{"compound": "As3Se2", "space_group": "R-3m", "method": "rev-vdW-DF2", "heat of formation [eV/atom]": -0.03}
{"compound": "V₂CdMg₂O₈", "space_group": "#14", "method": "HSE06", "calculated VBM–CBM gap [eV]": 4.32}
{"compound": "NbTlSe₃", "space_group": "#62", "method": "r2SCAN+rVV10", "net magnetization [Bohr magnetons per atom]": 0.00}
{"compound": "PaInO₃", "space_group": "#221", "method": "r2SCANh", "mean atomic volume [A^3/atom]": 16.6}
{"compound": "Cu₆Cs₄O₅", "space_group": "#190", "system": "temperature: 300", "method": "r2SCAN+U", "lattice thermal conductivity along the c axis at 300 K (BTE, r2SCAN+U) [W m-1 K-1]": 0.43}
{"compound": "LaNiO₆As", "space_group": "#11", "method": "HSE06", "calculated VBM–CBM gap [eV]": 2.54}
{"compound": "chalcopyrite MnGeAs₂", "method": "r2SCAN+rVV10", "net magnetization [Bohr magnetons per atom]": 0.00}
{"compound": "Ni₂LiO₄", "space_group": "#212", "method": "r2SCAN+U", "maximum atomic magnetic moment μ_max [Bohr magnetons]": 1.67, "volume magnetization μ0M [T]": 0.00, "E(lowest non-FM order) − E(FM) [meV per magnetic atom]": -2}
{"compound": "VTl₃O₄", "space_group": "#173", "method": "r2SCAN", "calculated density [g/cm³]": 7.03, "formation energy ΔEcp relative to the most competing phases [meV per atom]": -42, "E_coh [eV/atom]": 4.47}
{"compound": "TlFeF4", "space_group": "P21/m", "method": "r2SCAN+U", "net magnetization [Bohr magnetons per atom]": 0.00}
{"compound": "MgAl2GeSe2", "space_group": "I-4m2", "method": "HSE06 with spin-orbit coupling where it matters, at 300 K", "valence-band DOS effective mass md* from HSE06 [m₀]": 4.90}
{"compound": "WErB₄", "space_group": "#55", "system": "temperature: 300", "method": "r2SCAN", "lattice thermal conductivity along [001] at 300 K obtained by solving the BTE with r2SCAN force constants [W m-1 K-1]": 41.47}
{"compound": "Ti2CSe", "space_group": "P63/mmc", "method": "r2SCAN", "net magnetization [Bohr magnetons per atom]": 0.00}
{"compound": "MnLu₂BaO₅", "space_group": "#62", "method": "r2SCAN+U", "heat of formation [eV/atom]": -3.27}
{"compound": "Cu3V2O8", "space_group": "P21/c", "method": "r2SCAN+U", "net magnetization [Bohr magnetons per atom]": 0.00}
{"compound": "Bi₆CeO₁₂(1 1 1) surface", "space_group": "#1", "method": "r2SCAN", "surface energy per unit area [J/m^2]": 0.59}
{"compound": "YMn2H", "space_group": "C2/m", "method": "r2SCAN", "calculated density [g/cm³]": 5.26, "formation energy ΔEcp relative to the most competing phases [meV per atom]": 199, "E_coh [eV/atom]": 3.39, "DOS at EF [per eV per atom]": 0.59}
{"compound": "Sn₄Sr₁₂OS₁₅", "space_group": "#217", "method": "r2SCAN", "calculated density [g/cm³]": 3.93, "formation energy ΔEcp relative to the most competing phases [meV per atom]": 60, "E_coh [eV/atom]": 4.53}
{"compound": "Pt2TiO6", "space_group": "P-31m", "system": "(0001) surface", "method": "r2SCAN+U", "remark": "may be polar", "surface energy per unit area [J/m^2]": 2.53}
{"compound": "Mo₂WNbTa₂N₄", "space_group": "#38", "method": "PBEsol", "heat of formation [eV/atom]": -0.86}
{"compound": "Al₆Cu₃Co", "space_group": "#164", "system": "spin-orbit: if heavy", "method": "phonons alone in r2SCAN, at 300 K", "ρph(300 K) [uOhm cm]": 8.61, "r2SCAN electron mean free path at 300 K, including any spin-orbit correction [nm]": 22.9}
{"compound": "TeSeO₄", "space_group": "#86", "method": "r2SCAN+D4", "mean atomic volume [A^3/atom]": 15.3, "experimental value": "TeSeO4 (P1): volume 15.14 Å³/atom (diffraction)"}
{"compound": "PdMnO₄", "space_group": "#13", "system": "double counting: following, bands: pbesol, kelvin: 600, wavelength: 633", "method": "PBEsol+DMFT at 600 K with no U on the anions", "paramagnetic band gap in the DMFT optical calculation [eV]": 0.6, "633 nm optical reflectivity within DMFT [%]": 38, "DMFT-calculated linear absorption coefficient for 633 nm light [per μm]": 30.3, "photon energy at which an insulator's DMFT absorption coefficient reaches 5 μm⁻¹ [eV]": 0.8, "DMFT solar absorptance of an insulating film 200 nm thick [%]": 92}
{"compound": "Al₂CuS₄", "space_group": "#227", "method": "r2SCAN", "mean atomic volume [A^3/atom]": 17.3}
{"compound": "Mo₃Sb₄AsTe₂", "space_group": "#139", "method": "r2SCAN+rVV10", "bulk modulus [GPa]": 124}
{"compound": "CuGe2", "space_group": "Fm-3m", "system": "(100) surface", "method": "r2SCAN", "work function [eV]": 4.32}
{"compound": "BNH", "space_group": "#8", "method": "r2SCAN+D4", "elastic shear modulus [GPa]": 27, "elastic modulus [GPa]": 68}
{"compound": "LiSc5Zr3N9", "space_group": "Fmm2", "method": "r2SCAN", "calculated density [g/cm³]": 5.07, "formation energy ΔEcp relative to the most competing phases [meV per atom]": 15, "E_coh [eV/atom]": 6.55, "DOS at EF [per eV per atom]": 0.09}
{"compound": "MoLa₂O₆", "space_group": "#142", "method": "r2SCANh", "net magnetization [Bohr magnetons per atom]": 0.00}
{"compound": "ZnMgTe₂", "space_group": "#122", "method": "r2SCAN", "elastic shear modulus [GPa]": 18, "elastic modulus [GPa]": 48}
{"compound": "SiPF7", "space_group": "P213", "method": "r2SCAN+rVV10", "mean atomic volume [A^3/atom]": 14.4}
{"compound": "MnB₄", "space_group": "#58", "method": "r2SCAN", "elastic shear modulus [GPa]": 263, "elastic modulus [GPa]": 601}